GaAsS3 (Cmc21) was studied in hybrid DFT (HSE06), where its calculated least direct gap equals 2.40 eV. Within hybrid DFT (HSE06), SrWON2 (Cc) is found to have a calculated least direct gap of 1.66 eV. In2SeS2 (R-3m) was studied in hybrid DFT (HSE06), where its calculated least direct gap equals 1.40 eV. Al2TeS4 (I4/m) was studied in HSE06+D3, where its calculated least direct gap equals 2.82 eV, its calculated band gap with spin-orbit coupling equals 2.44 eV, its density equals 3.41 g/cm³ and its energy above competing phases equals 60 meV/atom. Cs3Sb2Br9 (P-3m1) was studied in hybrid DFT (HSE06), where its calculated least direct gap equals 2.38 eV. When it is measured, the optical gap is 2.3 eV (powder). Within hybrid DFT (HSE06), InSi8P (R3m) is found to have a calculated least direct gap of 1.76 eV, a density of 2.91 g/cm³ and an energy above competing phases of 37 meV/atom. Within DFT-PBEsol, Ca2UO5 (P21/c) is found to have a calculated least direct gap of 2.22 eV. trirutile Ta2VO6 was studied in hybrid DFT (HSE06), where its calculated least direct gap equals 1.49 eV and its calculated band gap with spin-orbit coupling equals 1.48 eV. K2Sr6Cd7Ge39 (R3) was studied in hybrid DFT (HSE06), where its calculated least direct gap equals 0.51 eV. SrCa5O6 (C2/m) was studied in PBE0, where its calculated least direct gap equals 6.22 eV, its calculated band gap with spin-orbit coupling equals 5.92 eV, its density equals 3.70 g/cm³ and its energy above competing phases equals 18 meV/atom. Within hybrid DFT (HSE06), CdZnTeS (Pmm2) is found to have a calculated least direct gap of 1.39 eV, a density of 5.18 g/cm³ and an energy above competing phases of 108 meV/atom. Cs2Hg2CdGeTe6 (C2/c) was studied in r²SCAN+rVV10, where its calculated least direct gap equals 0.66 eV.